Simulation summary

formula & space group & system & functional & result & observed \\
\hline
orthorhombic Sn4Te3Se & Cmmm, #65 & - & HSE06 & computed E_gap 0.0 eV & - \\
tetragonal LaCu2AlGe & P4/nmm, #129 & - & r2SCAN & mean imaginary part of the interband dielectric function from 800 to 2500 nm 26 & - \\
triclinic Li4Ni2(HPO4)3(PO4) & P1, #1 & - & r²SCAN+U & heat of formation -2.1 eV/atom & - \\
Ba4CuInS6 & P21/c & - & r²SCAN+rVV10 & electron effective mass at 2° from the a axis 0.37 m_0; b-axis electron effective mass 0.65 m_0; electron effective mass at 2° from the normal to the ab plane 1.2 m_0 & - \\
tetragonal Hf2TiPd & P4/mmm, #123 & - & r2SCAN & Drude plasma frequency 3.16 eV; RMS Fermi velocity 3.16 ×10⁵ m/s; ρλ 16.7 ×10⁻¹⁶ Ω m²; smallest intraband plasma frequency 3.15 eV; ω_p,max 3.18 eV; resistivity–mean free path product along the best axis 16.6 ×10⁻¹⁶ Ω m² & - \\
tetragonal LaZrSb & I4/mmm, #139 & 121Sb Mössbauer resonance & r²SCAN+rVV10 & isomer shift at Sb nuclei (InSb standard) 1.75 mm/s; Sb Mössbauer quadrupole coupling constant e²qQ -1.08 mm/s; antimony electric field gradient (V_zz) 2.47 ×10²¹ V/m²; EFG asymmetry parameter η at the Sb site 0.00 & - \\
monoclinic Rb2Pb2TeO6 & C2/m, #12 & - & HSE06 & computed smallest direct band-gap energy E_g,dir 2.59 eV; bandgap calculated with spin–orbit coupling (SOC) 2.43 eV; computed direct gap E_g,dir with spin-orbit coupling included 2.43 eV & - \\
TiNb5Mo6 & Immm & - & r2SCAN & unscreened Drude ħω_p 7.12 eV; lowest unscreened intraband plasma energy over electric-field directions 6.70 eV; lowest bulk plasmon energy 11.03 eV; localised surface plasmon Q factor (−ε_1/ε_2) for 633 nm light 0.16; α_s (opaque sample) 31 %; light transmittance τ_v of a 10 nm layer 20 % & - \\
C4H10CaN2O10 & C2/c & - & r²SCAN+rVV10 & cell volume per atom 9 A^3/atom & volume = 9.79 Å³/atom (293 K, diffraction) \\
cubic CrFe3 & Pm-3n, #223 & - & HSE06 & computed E_gap 0.0 eV & - \\
monoclinic (H3O)2GeF6·2H2O & P21/c, #14 & - & r²SCAN+rVV10 & cell volume per atom 9 A^3/atom & - \\
monoclinic YAg2SnSe4 & P2/m, #10 & - & r2SCAN & heat of formation -0.9 eV/atom & - \\